CeAgGe (space group P63mc) was studied in r2SCAN meta-GGA, where its magnetic moment per atom equals 0.33 μ_B/atom. Ag3Mg3Pt2 (space group #166) ((1,1) superlattice) was studied in PET-OMat-S (machine-learned potential), where its formation energy from the elements equals -0.36 eV per atom. Within PET-MAD-S 1.6 (machine-learned potential), CuLiBa2As2 (space group #12) ((1,1) superlattice) is found to have a formation energy from the elements of -0.96 eV per atom. ordered InAs0.5P0.5 (space group #123) ((1,1) superlattice) was studied in DFT (PBEsol), where its density of states N(E) averaged over approximately EF ± 0.4 eV equals 0.509 states/eV per atom. TaMo3 (space group P4/mmm) was studied in DFT (PBEsol), where its formation energy from the elements equals -0.12 eV per atom. ordered Si0.5Ge0.5S2 (space group #4) was studied in rVV10, where its formation energy from the elements equals -0.58 eV per atom. Within MS-PBEl, fluorite cerium(IV) oxide is found to have a volume per atom of 13.5 A^3/atom. Experimentally, it has a volume of 13.20 Å³/atom (diffraction). Within TM, AlNiCoZrY (space group #25) ((2,2) superlattice) (remark: doubtful: it includes the strain energy of another functional's geometry) is found to have a formation energy from the elements of -0.40 eV per atom. BiAg2Ba2Sb (space group #164) ((2,2) superlattice) was studied in PBEsol+D3(BJ) (remark: doubtful: it includes the strain energy of another functional's geometry), where its formation energy from the elements equals -0.70 eV per atom. Within PET-OMAD-S (machine-learned potential), CsRbCd2Sb2 (space group P4mm) is found to have a bulk modulus of 19 GPa. GaInZrTa (space group #99) was studied in HSE06 hybrid DFT, where its density of states N(E) averaged over approximately EF ± 0.4 eV equals 0.367 states/eV per atom, its modulus of rigidity (Hill average) equals 57.94 GPa, its polycrystalline Young's modulus (Hill) equals 151.2 GPa, its C11 equals 247.5 GPa, its C12 equals 59.54 GPa and its C13 equals 85.21 GPa. Within MS-PBEl, NbNiPd (space group Pmmm) (1 + 1 superlattice) is found to have a reflectivity at 589 nm of 55.92 %, a n(589 nm) of 4.138, an Im(ñ) at 589 nm of 3.340, a n(193 nm) of 1.139 and an Im(ñ) at 193 nm of 2.436. Within SevenNet-0 (machine-learned potential), Sn2Co2Cu2AuAg (space group #47) ((1,1) superlattice) is found to have a bulk modulus of 119 GPa. Within AK13, ordered Cd0.5Hg0.5Se0.25Te0.75 (space group #156) ((2,2) superlattice) is found to have an average electron effective mass of 0.08 m₀. Within r²SCAN+SOC, A15 trivanadium silicide is found to have a formation energy from the elements of -0.51 eV per atom. Experimentally, V3Si (Pm-3n) has a formation enthalpy of -0.39 eV/atom (298 K). Pd3Cu3Co2 (space group #59) ((2,2) superlattice) was studied in DFT (PBEsol), where its volume per atom equals 12.5 A^3/atom. Within GW (G0W0 from HSE06), Na2GeO3 (sodium metagermanate) (space group #36) is found to have a calculated bandgap of 6.40 eV. Within SCAN, PtNiCoFe (space group #6) ((2,2) superlattice) is found to have a magnetic moment per atom of 1.48 μ_B/atom. In experiments on Fe0.25Co0.25Ni0.25Pt0.25 (alloy, Fm-3m), the saturation moment per atom is 1.456 μB (50 K, isothermal magnetization curve). SiGeO4 (space group I-4) (3 + 3 superlattice) was studied in G0W0+BSE, where its binding energy of the lowest Q = 0 exciton equals 1.642 eV, its photon energy of the first optically allowed exciton resonance equals 6.329 eV and its n_BSE(589 nm) equals 1.556. Ni6MoNb (space group #187) ((1,1) superlattice) was studied in SevenNet-l3i5 (machine-learned potential), where its elastic-constant Debye temperature TD equals 288.4 K. Within DFT-LDA, Co2Ru2MoNb (space group #187) ((1,1) superlattice) is found to have a volume per atom of 12.8 A^3/atom. Mg2CrMoN4 (space group P-3m1) (2 + 2 superlattice) was studied in DFT-LDA (remark: doubtful: it includes the strain energy of another functional's geometry), where its formation energy from the elements equals -1.18 eV per atom. Within MS2, Al2Ir (space group #225) is found to have a density of states N(E) averaged over approximately EF ± 0.4 eV of 0.417 states/eV per atom. Within HSE06 hybrid DFT, Cs3RbSn4Sb4 (space group Cm) is found to have a calculated bandgap of 0.53 eV.